Task: estimate the HSE06 result for cubic NbSTe (space group No. 216) (using the PtSTe cell parameters).
Answer: density of states within about 0.4 eV of the Fermi level 0.495 states/eV per atom, elastic constant C11 -20.01 GPa, elastic constant C12 73.80 GPa and elastic constant C44 -76.44 GPa

Task: estimate the LDA result for tetragonal WS$_{3}$ (tungsten(VI) sulfide) (space group No. 113).
Answer: density of states within about 0.4 eV of the Fermi level 0.625 states/eV per atom

Q: What does TM give for pyrite-type iridium(IV) selenide?
A: The density of states within about 0.4 eV of the Fermi level is 0.726 states/eV per atom.

Q: What does r²SCAN give for monoclinic Ni$_{2}$Ir$_{4}$W$_{5}$Mo (space group No. 8) (+1.2% equibiaxial strain in (001))?
A: The density of states within about 0.4 eV of the Fermi level is 0.729 states/eV per atom, the energy relative to the unstrained cell is 4.988 meV/atom and the mean in-plane stress, positive in tension is 4.726 GPa.

Task: estimate the PBEsol result for Ba2RuFeO6 (space group P4/mmm) (P4/mmm order with 33% unlike pairs).
Answer: density of states within about 0.4 eV of the Fermi level 0.505 states/eV per atom, spin polarisation near the Fermi level -0.60 % and largest spin moment on one atom 3.166 μB

Q: What does PBEsol give for tetragonal NiCu$_{2}$MnTe$_{4}$ (space group No. 111)?
A: The density of states within about 0.4 eV of the Fermi level is 0.658 states/eV per atom and the largest spin moment on one atom is 2.997 μB.

Task: estimate the r2SCAN+rVV10 result for monoclinic MnTaSe$_{5}$ (space group No. 11) (ferromagnetic).
Answer: density of states within about 0.4 eV of the Fermi level 0.262 states/eV per atom, spin polarisation near the Fermi level 63.26 % and largest spin moment on one atom 3.788 μB

Q: What does HSE06 give for tetragonal AuAgIr$_{4}$Y$_{6}$ (space group No. 139)?
A: The density of states within about 0.4 eV of the Fermi level is 0.463 states/eV per atom.

Task: estimate the MVS result for Ti2Rh2Co2ZnAl (space group P-4m2).
Answer: density of states within about 0.4 eV of the Fermi level 0.572 states/eV per atom

Q: What does PBEsol give for VAu4 (space group I4/m) (spins up-up-down)?
A: The density of states within about 0.4 eV of the Fermi level is 0.755 states/eV per atom, the spin polarisation near the Fermi level is 25.91 %, the largest spin moment on one atom is 1.985 μB and the energy relative to the parallel start is -42.80 meV per V atom.
In the lab, VAu4 (I4/m) shows an ordered moment of 1 μB (for V, pulsed-field magnetization).

Task: estimate the HSE06 result for orthorhombic ordered Ir$_{2}$Si$_{0.5}$Ge$_{0.5}$ (space group No. 31).
Answer: density of states within about 0.4 eV of the Fermi level 0.345 states/eV per atom

Q: What does PBEsol+SOC give for Co7AuIn4 (space group P-6m2)?
A: The density of states within about 0.4 eV of the Fermi level is 1.441 states/eV per atom, the largest spin moment on one atom is 1.642 μB and the largest orbital moment on one atom, in size is 0.145 μB.

Q: What does rev-vdW-DF2 give for monoclinic TiSn$_{3}$TeSe$_{7}$ (space group No. 8)?
A: The density of states within about 0.4 eV of the Fermi level is 0.466 states/eV per atom.

Q: What does N12 give for monoclinic Sn$_{3}$In$_{3}$Ag$_{4}$ (space group No. 13)?
A: The density of states within about 0.4 eV of the Fermi level is 0.394 states/eV per atom.

Q: What does r2SCAN-L give for tetragonal SnC$_{9}$Si$_{2}$ (space group No. 115)?
A: The density of states within about 0.4 eV of the Fermi level is 0.048 states/eV per atom.

Q: What does LDA give for tetragonal MoRuS$_{4}$Cl (space group No. 129)?
A: The density of states within about 0.4 eV of the Fermi level is 0.690 states/eV per atom.